Simulation summary

* MoTaGeSi3 (Amm2), -1.5% (001) biaxial strain: PBE density of electronic states g(E) within roughly 0.2 eV on either side of the Fermi level 0.265 states/eV per atom
* Ga2IrMn (P4/mmm), +0.5% [100] uniaxial strain: PBEsol mean atomic volume 13.4 A^3/atom
* HfSSe (P-3m1): r2SCAN+D3(BJ) lattice constant a 3.681 angstrom, c-axis lattice parameter 12.07 angstrom, calculated density 6.791 g/cc, mean nearest-neighbour (NN) spacing 2.598 angstrom [experiment: a = 3.694 Å (CdI2 type)]
* NaCl-type SnSb: PBE+D3(BJ) calculated bandgap energy 0.00 eV [experiment: SnSb (alloy, R-3m): band gap = 0 eV (metallic, no gap)]
* TiMoRu3Co3 (Pm): r2SCAN density of electronic states g(E) within roughly 0.2 eV on either side of the Fermi level 1.063 states/eV per atom
* GaIn2Sb3 (P3m1), +2% (0001) biaxial strain: MACE-MPA-0 (machine-learned potential) total energy per atom referenced to zero strain 7.243 meV atom⁻¹, mean in-plane stress (negative in compression) 1.657 GPa
* Al4HfZrC5 (R3m): PBEsol lattice constant a 3.321 angstrom, c-axis lattice parameter 40.75 angstrom, calculated density 5.602 g/cc, mean nearest-neighbour (NN) spacing 2.080 angstrom, minimum first-shell coordination distance d_min of Hf 2.320 angstrom, maximum distance from Hf to its first-shell neighbors 2.350 angstrom
* BiAgSbCl (R3m), at 1 GPa: PBE+D3(BJ) calculated minimum direct band gap 0.984 eV
* VZr3CN3 (Amm2): SCAN net spin moment 0.20 Bohr magnetons per atom
* CuBiSbCl (P3m1), at 0.5 GPa: LDA mean atomic volume 28.0 A^3/atom
* Hf2Zr3N5 (C2/m), +3% shear strain between [001] and [010]: PET-OMat-S (machine-learned potential) total energy per atom referenced to zero strain 5.399 meV atom⁻¹, stress in shear 4.872 GPa
* MoZrSeSTe2 (P3m1): rev-vdW-DF2 E_f -0.72 eV/atom
* LuLaMgO4 (I4mm): r2SCAN conduction-band effective mass 0.55 m₀
* anti-CdI2-type Ti2O (P-3m1), +0.5% (0001) biaxial strain: PBEsol calculated bandgap energy 0.00 eV
* HfPbO3 (P4mm): PBE calculated density 9.838 g/cc, mean nearest-neighbour (NN) spacing 2.159 angstrom, lattice constant a 4.158 angstrom, c-axis lattice parameter 4.234 angstrom, minimum distance from Pb to any other atom 2.599 angstrom
* chalcopyrite GaCuSe2, -1% [110] uniaxial strain: PBEsol lattice constant a 5.542 angstrom, c-axis lattice parameter 11.14 angstrom, calculated density 5.654 g/cc, mean nearest-neighbour (NN) spacing 2.389 angstrom, minimum first-shell coordination distance d_min of Ga 2.429 angstrom, maximum distance from Ga to its first-shell neighbors 2.433 angstrom [experiment: unstrained GaCuSe2 (I-42d): a = 5.596, c = 11.004 Å (298 K, X-ray diffraction); unstrained GaCuSe2 (chalcopyrite, I-42d): density = 5.56 g/cm³]
* ordered W0.5Mo0.5Se2 (P-6m2): PET-OMAD-S+D3(BJ) (machine-learned potential) (remark: without LO-TO splitting) ω_max(Γ) 358 cm⁻¹
* LaRhAs (I41md): PW91 density of electronic states g(E) within roughly 0.2 eV on either side of the Fermi level 0.550 states/eV per atom
* B2 AlCo (Pm-3m): PBEsol density of electronic states g(E) within roughly 0.2 eV on either side of the Fermi level 0.450 states/eV per atom, mean Fermi velocity ⟨vF⟩ 3.086 10⁵ m/s
* BiGaPd3S2 (R-3m), -1.5% (10-10) biaxial strain: PBEsol density of electronic states g(E) within roughly 0.2 eV on either side of the Fermi level 0.423 states/eV per atom
* B2NP (Pmm2), at 1.5 GPa: GFN1-xTB (tight binding) (remark: doubtful) harmonic mean of the directional hole effective masses 0.553 m₀
* InAuO2 (R-3m): MACE-MPA-0 (machine-learned potential) E_f -1.11 eV/atom
* ZrSSe, sheet, both in-plane lattice constants changed by +3%: HSE06@PBE (remark: doubtful) valence band maximum below the vacuum level 6.56 eV
* TiHfSr2O6 (P4/mmm), ε = +3% along [100], all other strain components zero: PBEsol harmonic mean of the directional hole effective masses 1.253 m₀, total energy per atom referenced to zero strain 10.52 meV atom⁻¹, σ (uniaxial, tension positive) 8.907 GPa
* TiN (F-43m): PET-OMat-S (machine-learned potential) mean atomic volume 12.2 A^3/atom [experiment: TiN (Fm-3m): volume = 9.49 Å³/atom (diffraction)]
* Pt2Ti2SiGe (P-4m2), +1.6% (001) biaxial strain, out-of-plane dimension fixed: PBE (remark: doubtful) conduction-band effective mass 0.55 m₀
* famatinite Cu3SbS4 (I-42m): r2SCAN density of electronic states g(E) within roughly 0.2 eV on either side of the Fermi level 0.143 states/eV per atom
* stannite-type ZnCu2SiS4: MACE-MPA-0 (machine-learned potential) elastic stiffness c44 46.10 GPa, Poisson's ratio from the Hill-averaged bulk and shear moduli 0.316, longitudinal wave speed cL in a polycrystal 5.573 km/s, polycrystalline transverse sound velocity 2.888 km/s, θD from the mean sound velocity 364.2 K
* TiTaSi4 (F222): PBE mean atomic volume 14.5 A^3/atom
* Nb3ZrN4 (Pm-3m): PBE (remark: doubtful) density of electronic states g(E) within roughly 0.2 eV on either side of the Fermi level 0.486 states/eV per atom
* FeTiBi2O6 (Amm2): RPBE (remark: doubtful: it includes the strain energy of another functional's geometry) E_f -1.56 eV/atom
* In3AlCd2O8 (R-3m), +3.6% (0001) biaxial strain: LDA conduction-band effective mass 0.14 m₀